## C<sub>8</sub>H<sub>18</sub>N<sub>2</sub>Te<sub>4</sub> (C2/m, monoclinic), -0.75% (100) biaxial strain
rVV10 results
V/N: 13.4 A^3/atom

## Li (Im-3m, cubic)
GGA-PBEsol results
elastic stiffness c44: 10.72 GPa
polycrystalline Poisson's ratio ν (Hill average): 0.359
observed: C44 = 10.8 GPa (bcc, single crystal, 78 K, adiabatic), Poisson's ratio = 0.381 (acoustic pulse-echo)

## Rb<sub>3</sub>TaSeTe<sub>3</sub> (R3m, rhombohedral), at the lattice parameters of K<sub>3</sub>TaSeTe<sub>3</sub>
GGA-PBEsol results
mean nearest-neighbour distance: 2.784 Å
mean bond length between the Rb site and its 5 nearest neighbours: 3.466 Å

## Ga4GeSb2Te (Cm)
SevenNet-0+D3(BJ) (machine-learned potential) results
isotropic aggregate V<sub>S</sub>: 1.507 km/s
Debye temperature (elastic): 166.8 K

## Sr<sub>2</sub>Zr<sub>2</sub>N<sub>5</sub> (P4/mmm, tetragonal)
r2SCAN meta-GGA results
electronic density of states near the Fermi level (within about 0.2 eV): 0.513 states/eV per atom
arithmetic mean of the Voigt and Reuss shear moduli: 37.14 GPa
VRH Young's modulus: 100.7 GPa
elastic stiffness c11: 187.3 GPa
elastic stiffness c12: 98.72 GPa
elastic stiffness c13: 82.17 GPa

## TiNbMo<sub>6</sub> (P4/mmm, tetragonal)
GGA-PBEsol results
bulk modulus K: 247 GPa

## PbWO<sub>4</sub> (I4<sub>1</sub>/amd, tetragonal)
vdW-DF2 results
Debye temperature (elastic): 190.0 K

## AsTe (Fm-3m, cubic), under uniaxial strain of +0.5% in the [001] direction
GGA-PBEsol results
computed band gap: 0.00 eV